First-principles data

Zr₃N (P6₃22, hexagonal) by SevenNet-0 (machine-learned potential) → c44 43.71 GPa, ν_VRH 0.362, longitudinal wave speed c_L in a polycrystal 5.424 km s⁻¹, transverse sound velocity v_t of the polycrystalline aggregate 2.522 km s⁻¹, θ_D from elastic constants 320.5 K
fluorite-type gold dialuminide, -1% isotropic strain within the (111) plane by SCAN → near-Fermi-level density of states (DOS, window half-width ≈ 0.2 eV) 0.289 states/eV per atom, mean carrier speed at the Fermi energy 11.20 10⁵ m/s, energy relative to the unstrained structure 2.619 meV per atom, average in-plane stress (tensile positive) -2.237 GPa
ordered MgSe₀.₈Te₀.₂ (R3m, rhombohedral) by AM05 → computed lowest direct bandgap 1.660 eV
Mg3Zn3S5Se (P1) by r2SCAN meta-GGA → mean atomic volume 21.6 Å³ per atom
WMo₂S₄Se₂ (P6̄m2, hexagonal) by vdW-DF2 → computed band gap 0.69 eV
SnGeSTe (Pm, monoclinic), uniaxially strained by -3% along [010] by r2SCAN+rVV10 → mean atomic volume 26.4 Å³ per atom
rock salt cadmium monoxide, -0.8% isotropic strain within the (001) plane by GGA-PBEsol → mean atomic volume 12.9 Å³ per atom; vs experimental value: unstrained CdO (Fm-3m): volume = 12.94 Å³/atom (diffraction)
Cs₂HgPo₂ (C2/m, monoclinic) by mTASK → directional harmonic mean hole mass ⟨1/m_h*⟩⁻¹ 0.663 m₀
PtAgF₄ (C2/m, monoclinic) by PBEsol+SOC → near-Fermi-level density of states (DOS, window half-width ≈ 0.2 eV) 0.806 states/eV per atom
silver(I) dicyanamide (AgC₂N₃) (Pnma, orthorhombic) by HSE06 hybrid DFT (remark: doubtful: it relaxed to a cell whose proportions differ from the given one's by over 8%) → mean atomic volume 18.1 Å³ per atom; vs experimental value: volume = 14.53 Å³/atom (diffraction)
AgCd₂InS₄ (I4̄2m, tetragonal) by HSE06 hybrid DFT → computed lowest direct bandgap 1.785 eV
HfSiO4 (I41/amd) by r2SCAN meta-GGA → mean atomic volume 10.7 Å³ per atom; vs experimental value: volume = 10.73 Å³/atom (diffraction)
Hf₅ZrO₃ (R3, rhombohedral) by MACE-MPA-0 (machine-learned potential) → lowest ω_opt(Γ) (< 0 if imaginary) 68.22 cm-1
MoPt2 (Immm), at 4 GPa by HSE12s → mean atomic volume 14.6 Å³ per atom; vs experimental value: MoPt2 (Immm) at ambient pressure: volume = 15.06 Å³/atom (diffraction)
BiNO₂F₆ (Cmmm, orthorhombic) by r2SCAN+D3(BJ) (remark: doubtful: two programs disagree under rev-vdW-DF2) → mean atomic volume 13.6 Å³ per atom
CsRb₃Gd₄Te₈ (R3̄m, rhombohedral) by TASK → net magnetic moment μ 1.75 Bohr magnetons per atom